At the LAK level, AsSSc [P4/nmm] shows a volume of 18.7 A^3/atom.
According to PBEsol, AlAs4In3 [Cmmm] has a volume of 21.6 A^3/atom.
At the HSE06 level, AuGa6Sr [P4/mmm] (remark: doubtful: it includes the strain energy of another functional's geometry) shows a formation energy of -0.37 eV atom⁻¹.
According to LDA, AlNiScZn [F-43m] has a near-Fermi-level density of states (DOS, window half-width ≈ 0.2 eV) of 0.466 states/eV per atom and an avg. Fermi velocity vF of 4.384 10⁵ m/s.
According to r²SCAN, AsCrSe [Pca2_1] (spins up-down-up-down) has a maximum spin magnetic moment on a single atom of 3.118 Bohr magnetons and a ΔE relative to the FM-initialised state of 108.0 meV per Cr atom.
According to HSE06+D3(BJ), C2F2O4Xe [C2/m] (-4.5% biaxial strain in the (100) plane, other dimensions held) has an average electron effective mass of 2.03 m_0.
At the HSE06 level, GaInNSb [P3m1] shows a theoretical Eg of 0.00 eV.
According to HSE06, C2GaNb4 [R-3m] (-2% uniaxial strain along [11-20]) has a near-Fermi-level density of states (DOS, window half-width ≈ 0.2 eV) of 0.367 states/eV per atom.
According to r²SCAN, TiNbCo2Cu [Ama2] has a formation energy of -0.06 eV atom⁻¹.
According to PBEsol, Ir4S3Sb4Te [R3] has a lowest Γ-point phonon frequency excluding acoustic modes (imaginary reported as negative) of 95.00 1/cm, an average high-frequency dielectric constant of 17.92, a threshold energy for strong absorption (10 per micrometer) of 1.650 eV, a reflectivity at 589 nm of 50.17 %, an index of refraction n for 589 nm light of 5.404 and a k at 589 nm of 1.540.
In the lab, Ag2As2Ba (I4/mmm) at ambient pressure shows a volume of 23.02 Å³/atom (295 K, diffraction). According to LDA, Ag2As2Ba [I4/mmm] (at 1 GPa) has a volume of 21.7 A^3/atom.
According to DD-PBE0, C6H5NO3 [P21/m] (at 1 GPa) has a theoretical Eg of 4.95 eV.